Computed values

PBE0@PBE gives ordered Cd<sub>0.5</sub>Zn<sub>0.5</sub>Te (R3m, No. 160) (at 2 GPa) a calculated energy gap of 2.20 eV.

LDA (VWN) gives PtNiSi<sub>2</sub> (Pmn2<sub>1</sub>, No. 31) (on the lattice of PtPdSi2) a calculated energy gap of 0.00 eV.

HSE06@PBE predicts that greenockite (cadmium sulfide) has a calculated energy gap of 2.14 eV. As measured, it has a band gap of 2.5 eV.

WC predicts that trirutile magnesium tantalate has a calculated energy gap of 2.88 eV. As measured, it has an optical gap of 4.28 eV (at an unstated temperature, from the absorption edge in transmission, on a single crystal).

r2SCAN+rVV10 predicts that VGe<sub>2</sub>As (R3m, No. 160) has a calculated energy gap of 0.00 eV.

PBE0@PBE predicts that LaYAl<sub>2</sub>O<sub>6</sub> (R32, No. 155) has a calculated energy gap of 7.39 eV.

hybrid DFT (HSE06) predicts that 4H-silicon carbide (-0.8% biaxial strain in the (11-20) plane) has a calculated energy gap of 3.14 eV. In experiments on unstrained SiC (4H, P63mc), the band gap is 3.3 eV (indirect).

DFT (PBEsol) gives FeCo<sub>2</sub>PdNi<sub>4</sub> (P-4m2, No. 115) a calculated energy gap of 0.00 eV.

hybrid DFT (HSE06) predicts that magnesium germanium nitride (P3m1, No. 156) has a calculated energy gap of 1.43 eV. Measurements on MgGeN2 (Pna21) find a band gap of 4.28 eV (film, optical transmittance).

DFT (PBEsol) predicts that VSiC<sub>2</sub> (P6<sub>3</sub>mc, No. 186) (on the lattice of WSiC2) has a calculated energy gap of 0.00 eV.

r2SCAN+rVV10 gives β-lead(II) oxide (Pbcm, No. 57) (+4.5% shear strain between [001] and [100]) a calculated energy gap of 2.29 eV. As measured, unstrained PbO (orthorhombic beta, Pbcm) has a band gap of 2.5 eV.

hybrid DFT (HSE06) predicts that tungsten triselenide (P-42<sub>1</sub>m, No. 113) has a calculated energy gap of 0.96 eV.

hybrid DFT (HSE06) predicts that YScN<sub>2</sub> (P4/mmm, No. 123) has a calculated energy gap of 0.95 eV.

DFT (LDA) predicts that Mg<sub>3</sub>SSe<sub>2</sub> (P-3m1, No. 164) has a calculated energy gap of 1.62 eV.

DFT (PBEsol) predicts that LiCu<sub>3</sub>Al<sub>4</sub>O<sub>8</sub> (C2, No. 5) (-1% biaxial strain in the (010) plane) has a calculated energy gap of 1.28 eV.

r2SCAN0 predicts that titanium dioxide-II (-1% uniaxial strain along [001]) has a calculated energy gap of 5.33 eV. When TiO2 (Pbcn) is measured, the band gap is 3.18 eV (powder, nanostructure, valence-loss EELS and UV-VIS diffuse reflectance).